First-principles data

A (010) slab of orthorhombic Nb₂GeS (#44) (6.9 Å film) was studied in optB86b-vdW (remark: doubtful: it includes the strain energy of another functional's geometry), where its γ_surf equals 2.46 J/m^2.

A (110) slab of chalcopyrite AgInSe₂ (8.6 Å film) was studied in DFT-PBEsol, where its E_vac − E_CBM equals 4.56 eV.

Within MACE-MPA-0 (machine-learned potential), Ag3In4Sb (Pm) is found to have a bulk modulus of 40 GPa.

Experiment gives CoFe (Pm-3m) a volume of 11.66 Å³/atom (diffraction). Within DFT-PBE, hexagonal CoFe (#187) is found to have an average volume per atom of 11.4 Å3/atom.

The (10-10) surface of Pb3SeTe2 (P-3m1) (3.9 Å film) was studied in DFT-PBEsol, where its nearest-neighbor distance averaged over all atoms equals 2.898 angstrom, its distance between the top and bottom atomic planes of the slab equals 2.284 angstrom and its smallest interatomic separation equals 2.841 angstrom.

Within HSEsol, Al3GaN2P2 (Pm) is found to have a calculated energy band gap of 0.51 eV.

Within DFT-PBE, a (001) slab of Cu2Sb-type MnAlGe (#129) (11.7 Å film) (remark: doubtful: it includes the strain energy of another functional's geometry) is found to have a γ_surf of 1.21 J/m^2.

Within optB88-vdW, the (11-20) surface of AgIn (P3m1) (8.2 Å film) (remark: doubtful: it includes the strain energy of another functional's geometry) is found to have a γ_surf of 0.54 J/m^2.

A (010) slab of monoclinic ordered InP₀.₇₅As₀.₂₅ (#8) (6.3 Å film) was studied in DFT-r2SCAN, where its γ_surf equals 0.65 J/m^2.

Within DFT-r2SCAN, hexagonal Gd2O3 (P-3m1) is found to have a highest spin moment of any atom of 6.750 μ_B.

orthorhombic Ta₂W₂CN₃ (#35) was studied in DFT-r2SCAN, where its average DOS within approximately ±0.4 eV of the Fermi level equals 0.236 states/eV per atom.

Within PBEsol+D3(BJ), a (112̄0) slab of rhombohedral ordered Cd₀.₈Hg₀.₂S (#160) (4.1 Å film) (remark: doubtful: it includes the strain energy of another functional's geometry) is found to have a γ_surf of 0.59 J/m^2.

Within WC, a (010) slab of orthorhombic PtGe (7.5 Å film) is found to have an E_vac − EF of 4.68 eV.

Within DFT-PBE, orthorhombic LuYB₈ (#26) (remark: doubtful: it includes the strain energy of another functional's geometry) is found to have an E_f of -0.59 eV atom⁻¹.

Within HSE03, a (001) slab of cubic YbTe (#225) (9.3 Å film) (remark: 4f levels left out) is found to have a calculated direct gap Eg,dir of 2.176 eV.

Within DFT-PBEsol, Bi_Te[0] (site 4 of 4) in a sheet of Bi₂InSbS₂Te₄ (20-atom cell) (remark: doubtful) is found to have an E_vac − EF of 4.97 eV.

A (010) slab of monoclinic Al₆P₄SbAs (#8) (17.9 Å film) was studied in PBE0@PBE, where its calculated direct gap Eg,dir equals 2.385 eV.

CGeSi4 (Imm2) was studied in DFT-PBEsol, where its lattice parameter a equals 3.587 angstrom, its lattice parameter b equals 3.593 angstrom, its unit cell dimension c equals 15.51 angstrom, its ρ_calc equals 3.273 g/cm³, its nearest-neighbor distance averaged over all atoms equals 2.169 angstrom and its smallest interatomic separation equals 2.039 angstrom.

Sn2Pb6Se5Te3 (Pm) was studied in PET-OMat-S (machine-learned potential), where its E_f equals -0.47 eV atom⁻¹.

Cd substituting for Li in NaLiN2O6 (R-3) (1 in 4) was studied in DFT-r2SCAN, where its total magnetization of the cell equals 1 μ_B and its highest spin moment of any atom equals 0.060 μ_B.

Within PET-OMAD-S (machine-learned potential), Al_Pt[0] in beta-PtAl (32-atom cell, Pt-rich) is found to have an E_f of 3.61 eV.

As measured, Ti0.5Zr0.5Te2 (P2/m) has c = 6.55 Å (X-ray diffraction, on the paper's own axes). Within rev-vdW-DF2, monoclinic ordered Ti₀.₅Zr₀.₅Te₂ (#10) is found to have a lattice parameter a of 6.577 angstrom, a lattice parameter b of 3.838 angstrom, a unit cell dimension c of 6.689 angstrom, a ρ_calc of 6.387 g/cm³, a nearest-neighbor distance averaged over all atoms of 2.810 angstrom and a cell angle beta (conventional cell) of 90.18 deg.

In experiments on undoped Li3PO4 (γ, Pnma), the band gap is 8.0 eV (single crystal). Sn substituting for P in beta-Li3PO4 (Pmn21) (1 in 4) was studied in DFT-r2SCAN, where its calculated maximum gap around the Fermi energy equals 4.755 eV and its calculated E_LUMO − E_HOMO equals 0.000 eV.

Within DFT (LDA), C_N (site 1 of 2) in hexagonal BN (#187) (1 in 18) (remark: doubtful: it includes the strain energy of another functional's geometry) is found to have a ΔE_sub of 5.53 eV.